Simulation summary

At the hybrid DFT (HSE06) level, K2PbHfTe4 in P2/m (at p = 2 GPa) shows a theoretical min. direct gap of 0.873 eV.
According to hybrid DFT (HSE06), Cd2Zn3S2Se3 in Imm2 (-1.5% uniaxial strain along [010]) has a theoretical min. direct gap of 2.035 eV.
According to B3PW91, AlBN2 in P-4m2 (at p = 5 GPa) has a theoretical min. direct gap of 4.896 eV.
At the hybrid DFT (HSE06) level, gallium mononitride (GaN) shows a theoretical min. direct gap of 3.192 eV. When it is measured, the band gap is 3.4 eV (wurtzite, optical).
At the SCAN level, ZnCd4SSe4 in Imm2 shows a theoretical min. direct gap of 1.048 eV.
According to hybrid DFT (HSE06), bismuth oxyselenide (Bi2O2Se) in I4/mmm (+1.2% shear deformation between [100] and [001]) has a theoretical min. direct gap of 2.137 eV.
At the hybrid DFT (HSE06) level, GaAl3N4 in R-3m ((0001) plane strained biaxially by -1%) shows a theoretical min. direct gap of 5.505 eV. Experimentally, Al0.75Ga0.25N (alloy, wurtzite, P63mc) has a band gap of 5.25 eV (film, 300 K, deep-UV photoluminescence).
According to CAM-B3LYP, barium aluminum tantalate (Ba2AlTaO6) in Fm-3m (uniaxially strained by +0.5% along [001]) has a theoretical min. direct gap of 8.308 eV.
At the PBEsol+D3(BJ) level, Ag2Ga2GeO6 in C2/m (at 9 GPa) shows a theoretical min. direct gap of 1.197 eV.
At the GW (G0W0 from r2SCAN) level, FeRu3Ga12 in Amm2 ((001) plane strained biaxially by +1.2%) shows a theoretical min. direct gap of 0.651 eV.
According to TM, InAlO3 in R-3 has a theoretical min. direct gap of 2.876 eV.
According to HISS, MgHg2ZnTe4 in P-4m2 has a theoretical min. direct gap of 1.499 eV.
At the SCAN level, NaBaBi in P4/nmm shows a theoretical min. direct gap of 0.711 eV.
At the HISS+SOC level, Ga5BAs6 in Pmm2 shows a theoretical min. direct gap of 1.609 eV.
At the DD-RSH-CAM level, CsBiS2 in R-3m shows a theoretical min. direct gap of 2.557 eV. Experiment gives CsBiS2 (β, CsSbS2 type, P21/c) a band gap of 1.43 eV.
According to GLLB-SC, InAl3Sb4 in I-42m ((100) plane strained biaxially by -2%) has a theoretical min. direct gap of 1.745 eV.
According to hybrid DFT (HSE06), delafossite YCuO2 in R-3m (+1% biaxial strain in the (11-20) plane) has a theoretical min. direct gap of 4.050 eV, an E_strained − E_unstrained of 2.494 meV/atom and a mean in-plane stress σ∥ (positive = tensile) of 2.594 GPa.
According to hybrid DFT (HSE06), Li6NBr3 in P-3m1 has a theoretical min. direct gap of 3.111 eV.
According to PBE0, zincblende magnesium selenide in F-43m has a theoretical min. direct gap of 4.294 eV. As measured, it has a band gap of 4.0 eV (zincblende).
According to GW (G0W0 from HSE06), boron nitride (BN) in Fmm2 (at p = 0.5 GPa) has a theoretical min. direct gap of 6.903 eV. As measured, BN (hexagonal (layered), P63/mmc) has a smallest direct gap of 6.42 eV (film, 300 K, photocurrent excitation spectroscopy).
According to HISS+SOC, K3AuI2 in I4/mmm has a theoretical min. direct gap of 3.601 eV, a mh* (harmonic average over directions) of 4.196 m_e, a shear modulus (VRH average) of 5.83 GPa, a VRH-averaged elastic modulus E of 14.89 GPa, an elastic modulus C11 of 18.59 GPa and an elastic modulus C12 of 11.73 GPa.
According to hybrid DFT (HSE06), RbAg2H2F in I4/mmm (on the lattice of RbK2H2F) has a theoretical min. direct gap of 2.730 eV.
At the DD-RSH-CAM level, NaLi2AuI4 in I-42m (on the lattice of NaLi2AgI4) shows a theoretical min. direct gap of 4.757 eV.
At the TM level, CsNaSn2O3 in C2 shows a theoretical min. direct gap of 1.661 eV.
At the rev-vdW-DF2+U level, LaIrPoO6 in P312 shows a theoretical min. direct gap of 0.552 eV.
According to DD-r2SCANH, Rb2NaLiSe2 in P-4m2 has a theoretical min. direct gap of 4.284 eV.
According to hybrid DFT (HSE06), Al6GaSb3As4 in R3m has a theoretical min. direct gap of 0.676 eV and a mh* (harmonic average over directions) of 0.271 m_e.
At the TASK level, MgCdSSe in P3m1 shows a theoretical min. direct gap of 3.349 eV.
At the hybrid DFT (HSE06) level, K2NiF4-type calcium orthosilicate (+3% shear deformation between [001] and [100]) shows a theoretical min. direct gap of 6.949 eV, an E_strained − E_unstrained of 3.314 meV/atom and a σ_shear of 3.346 GPa.
According to hybrid DFT (HSE06), Ge5Si in I-4m2 has a theoretical min. direct gap of 1.047 eV.
According to WC, MgZnSSe in Pmm2 (at p = 2 GPa) has a theoretical min. direct gap of 2.025 eV.
According to rev-vdW-DF2, Sc4GaN5 in Immm has a theoretical min. direct gap of 0.792 eV.